Simulation summary

GeC [R3m] | DFT-HSE06 | computed band gap 2.9 eV
Au2 S3 Si1 Te1 Zn1 [Cm] | SCAN+rVV10 | computed band gap 0.5 eV
Ba6Au3Sb2As [C2/m], Immm order | HISS (remark: doubtful: the k-points may have missed a band edge, or a crossing of bands) | computed band gap 1.0 eV
Cr1 F6 Nb1 [P4/mmm], ferromagnetic | r2SCAN+SOC | computed band gap 0.0 eV
Nb1 Te4 [P4/mcc], +1.5% uniaxial deformation along [001] | TM | computed band gap 0.0 eV; vs observed: unstrained Nb1 Te4 (P4/mcc): band gap = 0 eV (metallic, no gap)
Hf1 S3 Se5 Sn3 [P3m1], under biaxial strain of +2% in the (0001) plane | r2SCAN+rVV10 | computed band gap 1.0 eV
C1 Nb2 S1 Te1 [P3m1] | MS2 | computed band gap 0.0 eV
Mn3Si [Fm-3m], -0.5% biaxial strain in the (001) plane | DFT-r2SCAN | computed band gap 0.0 eV; vs observed: unstrained Mn3Si (Fm-3m): band gap = 0 eV (a metal, no gap)
In3 S6 Sc1 [R3̄], +1% biaxial strain parallel to (101̄0), zero out-of-plane strain | DFT-r2SCAN | computed band gap 1.5 eV
C₄H₁₂Br₄FeAs [F4̄3m], pressurized to 2 GPa | evGW0@r2SCAN | computed band gap 5.4 eV
Cu1 Ga1 In1 O4 [R3m] | DFT-HSE06 (remark: doubtful) | computed band gap 1.1 eV
ScMnPd4 [F-43m] | rMS-RPBEl | computed band gap 0.0 eV